Simulation summary

We ran SevenNet-l3i5 (machine-learned potential) on fluorite-type PtAl2 [Fm-3m] and found that its V/N is 17.5 Å³ per atom. Experimentally, it has a volume of 17.20 Å³/atom (diffraction).
When a neutral Co-on-Ni antisite in CoNiSi4 [P4/mmm] (24-atom cell, from the pure elements) is calculated with PBEsol, the defect formation energy is -0.27 eV.
We ran r²SCAN on Li4As3PSe8 [Cm] and found that its energy relative to the composition-weighted average of LiAsSe2 and LiPSe2 in their C2/m forms is 0.825 meV atom⁻¹.
We ran r²SCAN+D3(BJ) on P substituting for Se (site 4 of 4) in SnSSe [Cm] (1 in 8) (remark: doubtful: it includes the strain energy of another functional's geometry) and found that its energy of substitution is 2.24 eV.
We ran PBE on ordered AlAs0.5Sb0.5 [P3m1] and found that its bulk modulus K is 56 GPa.
We ran r²SCAN on Si3GeCSn [Cm] and found that its average nearest-neighbor distance around Ge (CN = 4) is 2.339 Å and its average nearest-neighbor distance around C (CN = 4) is 2.042 Å.
When Sc2O3 [R-3c] is calculated with PBEsol, the elastic constant C44 is 88.29 GPa, the Poisson's ratio νH in the Hill approximation is 0.302, the longitudinal sound velocity vl (polycrystalline) is 8.677 km s⁻¹, the transverse acoustic velocity vT in polycrystalline form is 4.617 km s⁻¹ and the θD^el is 680.3 K. As measured, Sc2O3 (Ia-3) has a Poisson's ratio of 0.288 (polycrystal, 99.8% dense, ultrasonic pulse-echo), a longitudinal speed of sound of 8.8 km/s (at room temperature, by ultrasonic pulse-echo, on a polycrystal) and a transverse speed of sound of 4.801 km/s (polycrystal, 99.8% dense, ultrasonic pulse-echo).
We ran PBE on Ga substituting for Si in La2FeCoSi2 [P-4m2] (1 in 8) and found that its near-Fermi-level density of states (DOS, window half-width ≈ 0.4 eV) is 0.707 states/eV per atom.
When a (001) slab of Ni3Ga2Sb2 [C2/m] (5.1-Å-thick slab) is calculated with LDA (remark: doubtful: it includes the strain energy of another functional's geometry), the E_surf is 0.73 J m-2.
When CoMnAs2 [Pmn2_1] is calculated with PBE, the formation energy per atom is -0.23 eV atom⁻¹.
We ran PBE on Zn_Ga in Sc2InGaN4 [P2/m] (substitution level 1/4) and found that its computed largest Eg near the Fermi energy is 1.708 eV and its computed gap between the highest occupied and lowest unoccupied levels is 0.000 eV.
We ran rigid-ion Morse (force field) on SnSiO4 [Cmmm] and found that its V/N is 10.1 Å³ per atom.
We ran PET-OMAD-S (machine-learned potential) on Te_Sb (next to 3 Al and 1 In) in In4AlP3Sb2 [Cm] (substitution level 1/6) and found that its energy of substitution is -0.40 eV.
When the (11-20) surface of ZnHgSSe [R3m] (6.1 Å film) is calculated with PBE0@PBE, the computed minimum direct energy gap is 2.942 eV.
We ran HSE06@PBE on a (11-20) slab of ordered Mg0.5Zn0.5O [R3m] (4.9-Å-thick slab) and found that its computed E_gap is 3.77 eV. In the lab, Mg0.5Zn0.5O (alloy) shows a band gap of 4.5 eV (film).
When a sheet of InGaS2 [R3m] (4 layers) is calculated with r²SCAN+D4 (remark: doubtful), the ionization potential (IP) is 6.53 eV.
We ran LDA on a (110) slab of fcc Pt (20.8-Å-thick slab) and found that its near-Fermi-level density of states (DOS, window half-width ≈ 0.2 eV) is 1.788 states/eV per atom.
We ran PBEsol on KAgAlF5 [Pmmm] (remark: doubtful) and found that its hole conductivity effective mass (directional harmonic mean) is 4.870 m₀.
We ran PET-OMat-S (machine-learned potential) on Va_Mo^{0} in 3R-MoS2 (-1% biaxial (0001) strain, 36-atom supercell, Mo-rich conditions) (remark: doubtful: it includes the strain energy of another functional's geometry) and found that its defect formation energy is 6.13 eV.
When the (001) surface of rutile HfO2 [P42/mnm] (8.1 Å film) is calculated with PBE, the E_surf is 1.98 J m-2.
When Ni2MnFe [P4/mmm] is calculated with PBE (remark: doubtful), the magnetization M is 1.88 μB/atom.
We ran PW91 on NbSSe [P6_3mc] and found that its near-Fermi-level density of states (DOS, window half-width ≈ 0.2 eV) is 0.910 states/eV per atom.
When the (111) surface of diamond cubic Si [Fd-3m] (15.8 Å film, hydrogen-capped) is calculated with r²SCAN, the conduction band minimum below the vacuum level is 3.77 eV.
When In2GaAlO6 [Cm] is calculated with PBE, the V/N is 11.7 Å³ per atom.
We ran optB88-vdW on Mg_As in K2As2SnS6 [P-3] (substitution level 1/6) and found that its energy of substitution is -0.57 eV.
We ran PBEsol on the (110) surface of WMoSi4 [Cmme] (5.9 Å film) and found that its vacuum work function is 4.90 eV.
When a (110) slab of ordered Zr0.5Ti0.5O2 [Pmc2_1] (3.6-Å-thick slab) is calculated with PBE, the E_surf is 0.35 J m-2.
We ran PBE on body-centered cubic Nb and found that its V/N is 18.2 Å³ per atom. As measured, Nb (Im-3m) has a volume of 17.98 Å³/atom (diffraction).
We ran PBE on N_i^{0} in YGaAl4N6 [Cm] (supercell size: 36 atoms) and found that its computed largest Eg near the Fermi energy is 0.948 eV and its computed gap between the highest occupied and lowest unoccupied levels is 0.000 eV.
We ran PBE+D3(BJ) on CdI2-type PtSe2 and found that its V/N is 19.7 Å³ per atom. Experimentally, PtSe2 (P-3m1) has a volume of 20.18 Å³/atom (diffraction).
When SrFe2HfO6 [R3] is calculated with r²SCAN, the unit-cell parameter a is 5.380 Å and the unit-cell edge length c is 14.07 Å.
When Va_Au^{0} (next to 2 Ag, 6 Au and 3 In) in Au3AgIn [P3m1] (supercell size: 30 atoms) is calculated with PBEsol, the average outward movement of the atoms coordinating the defect site is -0.144 Å and the largest atomic shift in the host crystal is 0.338 Å.